{"formula": "MnP-type nickel monosilicide", "sg": "No. 62", "case": "(100) surface, film 5.1 angstroms in thickness", "xc": "GGA-PBEsol", "work function [eV]": 4.8, "experiment": "NiSi (Pnma): work function 4.82 eV"}
{"formula": "hexagonal close-packed potassium", "case": "(0001) surface, film 3.9 angstroms in thickness", "xc": "GGA-PBE", "remark": "doubtful: the k-mesh, or the interpolation on it, may be too coarse", "work function [eV]": 2.5, "experiment": "K (Im-3m): work function 2.3 eV"}